DFT results

germanium selenide (R3m), temperature: 300, grain: 20 by Boltzmann equation in PET-MAD, on a structure that the potential relaxed and DFT didn't => wave-like tunneling fraction of κL at room temperature from the Boltzmann transport equation with a machine learning potential 2.75 %, relative contribution of four-phonon processes to the scattering of heat-carrying modes at room temperature, from the Boltzmann transport equation with a machine-learned potential 9.8 %, MFP below which phonons contribute 50% of κ_lat at room temperature (ML potential, BTE) 11.4 nm, lattice thermal conductivity κa at room temperature (Boltzmann transport, ML potential) 4.59 W/mK, b-axis lattice thermal conductivity at room temperature (machine-learned interatomic potential, phonon BTE) 4.59 W/mK, phonon thermal conductivity along the c axis at room temperature from the BTE with an ML potential 2.21 W/mK [experimental value: GeSe (Pnma): thermal conductivity = 2.2 W/(m K) (polycrystal, 300 K), thermal conductivity = 2.5 W/(m K) (300 K)]